compound; symmetry; system; experimental value; functional; average volume per atom [Å^3/atom]
Mg2PbHg4Se7; R3m; at 4 GPa; -; PET-OMat-S (machine-learned potential); 28.4
Rb2WBr6; Fm-3m; -; volume = 32.06 Å³/atom (diffraction); rVV10+U; 31.3